Within MACE-MPA-0 (machine-learned potential), Ag1 Al3 Cu1 (I4mm, tetragonal) is found to have an atomic volume of 15.4 Å³ per atom. Within AM05, Cs2 H4 Mg1 (I4/mmm, tetragonal) (+1.6% [100] uniaxial strain) is found to have a theoretical energy band gap of 2.89 eV. Within HSE, C15 ZrCo₂ (Fd3̄m, cubic) (-0.8% [001] uniaxial strain) is found to have a N(E) within ~0.2 eV of EF of 0.871 states/eV per atom. Mg5 S2 Se2 Te2 Zn1 (P1, triclinic) was studied in HSE (remark: doubtful: it includes the strain energy of another functional's geometry), where its E_mix (ref. Zn₃SSeTe and Mg₃SSeTe, both Cm) equals 13.38 meV per atom. Within HSE, Ag2 In2 S3 Se1 (C2, monoclinic) is found to have a ΔEf of -0.56 eV atom⁻¹. NbZr2CN2 (I4mm) was studied in r²SCAN, where its N(E) within ~0.2 eV of EF equals 0.311 states/eV per atom, its Drude plasma energy ħω_p averaged over directions equals 6.504 eV, its intraband plasma frequency ωp (E ∥ ab) equals 7.550 eV, its free-carrier plasma energy in the c direction equals 3.592 eV, its orientationally averaged ρλ figure of merit equals 9.249 10⁻¹⁶ Ω m² and its product of resistivity and electron mean free path in the ab plane equals 7.086 10⁻¹⁶ Ω m². Within HSE, hexagonal iron monogermanide (P6/mmm, hexagonal) is found to have a lowest Γ-point phonon frequency excluding acoustic modes (imaginary reported as negative) of 95.14 cm^-1. Zr3TiS8 (R-3m) (at 2 GPa) was studied in HSE06+D3(BJ), where its theoretical energy band gap equals 0.98 eV. BeInAlSe2S2 (C2) was studied in GGA-PBEsol, where its static dielectric constant κ equals 9.6. Pt1 V5 (Cmmm, orthorhombic) was studied in HSE, where its N(E) within ~0.2 eV of EF equals 0.557 states/eV per atom. Within WC, fluorite-type iron disilicide is found to have an atomic volume of 12.9 Å³ per atom. As measured, FeSi2 (P4/mmm) has a volume of 12.47 Å³/atom (diffraction). Within HSE, Pb1 S6 Sn5 (C2/m, monoclinic) is found to have an atomic volume of 24.6 Å³ per atom. La1 Lu3 S4 Se1 Te1 (P1, triclinic) was studied in r²SCAN, where its atomic volume equals 28.9 Å³ per atom. S2 Se4 Sn1 Zr2 (P3m1, trigonal) (+2.4% [112̄0] uniaxial strain) was studied in r2SCAN+D3(BJ), where its strain energy equals 4.859 meV per atom and its uniaxial stress (tension positive) equals 2.568 GPa. Within HLE16, Rb2KTlCl4 (P2/m) is found to have an effective mass of electrons of 0.97 m0. Within DFT-LDA, Ag1 In1 Zn1 Zr1 (P4mm, tetragonal) is found to have a ΔEf of -0.24 eV atom⁻¹.